Simulation summary

- AuBiCsLi (space group Ama2): r2SCAN+D3(BJ) (remark: doubtful: it includes the strain energy of another functional's geometry) formation energy -0.42 eV per atom
- Al3Cu2 (space group P-3m1), under uniaxial strain of +2% in the [11-20] direction, other dimensions fixed: DFT-PBEsol lowest optical phonon at the zone centre (negative if imaginary) 111.0 cm⁻¹
- W2TiMoSe8 (space group P3m1): OFR2 calculated band gap 0.00 eV
- YNiCuZn (space group R3m): HISS lowest optical phonon at the zone centre (negative if imaginary) 104.1 cm⁻¹
- Mg2HgZnSeTe3 (space group Cm): DFT (LDA) hole mass (harmonic mean over directions) 0.133 m_e
- N3Na (space group I4/mcm): r2SCAN+D3(BJ) hole mass (harmonic mean over directions) 1.462 m_e
- Ba2CaH6 (space group Fm-3m): r2SCAN+D3(BJ) (remark: without LO-TO splitting) highest zone-center phonon 1227 cm⁻¹
- ordered MoS0.5Se0.5Te (space group P3m1): r2SCAN+D3(BJ) volume 22.0 Å³ per atom
- Ca10CuAg (space group I4/mmm), -2.4% biaxial strain in the (110) plane: DFT-PBEsol density of states within about 0.4 eV of the Fermi level 1.002 states/eV per atom, energy relative to the unstrained cell 5.576 meV/atom, mean in-plane stress, positive in tension -1.185 GPa
- BiInS6Sb2 (space group Cm): rVV10 formation energy -0.47 eV per atom
- CoLaY (space group Immm), at p = 6 GPa: DFT-PBEsol (remark: doubtful: the average over energy may be far from the value at the Fermi level itself, and can even change the other way) density of states within about 0.2 eV of the Fermi level 0.905 states/eV per atom
- CMo2N2Ti (space group P3m1): hybrid DFT (HSE06) magnetic moment 0.09 μB per atom
- CuNiTe (space group F-43m): DFT-PBEsol elastic Debye temperature 217.2 K
- γ-GaSe (space group R3m), ε_[11-20] = +0.8%, uniaxial: r2SCAN+D3(BJ) volume 24.6 Å³ per atom; vs observed: unstrained GaSe (P63/mmc): volume = 24.24 Å³/atom (diffraction)
- ordered YSc0.5In0.5N2 (space group Cmmm), +2.4% biaxial strain parallel to (001), zero out-of-plane strain: hybrid DFT (HSE06) calculated smallest direct gap 1.802 eV
- CGeTi2 (space group R3m): MACE-MPA-0 (machine-learned potential) lowest optical phonon at the zone centre (negative if imaginary) 105.3 cm⁻¹
- BBr3 (space group P63/m): vdW-DF-cx (remark: without LO-TO splitting) highest zone-center phonon 789 cm⁻¹
- Ne (space group Pm-3n): r2SCAN+D3(BJ) (remark: doubtful: two programs disagree under rVV10) volume 18.4 Å³ per atom
- rock-salt CTi, ε_[001] = +1.5%, uniaxial: HSE03 volume 10.1 Å³ per atom; vs observed: unstrained CTi (Fm-3m): volume = 10.13 Å³/atom (diffraction)
- O2RbSc (space group P63/mmc): MS0 volume 14.9 Å³ per atom; vs observed: volume = 14.63 Å³/atom (diffraction)
- HfO4ScTi2 (space group P2/m): MS2 (remark: doubtful: it includes the strain energy of another functional's geometry) formation energy -2.52 eV per atom
- Ba2CdTe2F2 (space group P-4m2): PBE0 lowest optical phonon at the zone centre (negative if imaginary) 50.60 cm⁻¹
- Au3Ti (space group Pm-3m): MACE-MPA-0 (machine-learned potential) bulk modulus 133 GPa
- Cu3Al (space group Imm2): DFT (r2SCAN) lowest optical phonon at the zone centre (negative if imaginary) 96.79 cm⁻¹
- PtS4Se2Te2Zr3 (space group P1): rVV10 (remark: doubtful: the gap is so narrow that the bands may be inverted) electron effective mass 0.49 electron masses
- anhydrite II (CaO4S), ε_[100] = +1.6%, uniaxial: LC-ωPBE calculated smallest direct gap 14.33 eV
- F3Na3O3W (space group R3): r2SCAN+D3(BJ)-ATM electron effective mass 2.68 electron masses
- AsPd2SiSr (space group I4mm): r2SCAN+SOC density of states within about 0.2 eV of the Fermi level 0.438 states/eV per atom
- MgScSi2 (space group P4/mmm): HISS elastic Debye temperature 463.8 K
- LiAsF6 (space group C2/m): DFT (r2SCAN) density 3.335 g/cm³, mean distance to the nearest neighbour 1.771 Å, lattice constant a 8.838 Å, lattice constant b 5.296 Å, lattice constant c 5.078 Å, β of the conventional cell 124.9 °
- Hf3TiS8 (space group C2/m): DD-RSH-CAM calculated smallest direct gap 0.912 eV
- F6PdSr (space group Fm-3m): DFT (LDA) lowest optical phonon at the zone centre (negative if imaginary) -44.87 cm⁻¹, mean electronic relative permittivity 2.318, long-wavelength refractive index (mean over directions) 1.523, birefringence (extraordinary less ordinary index) 0.000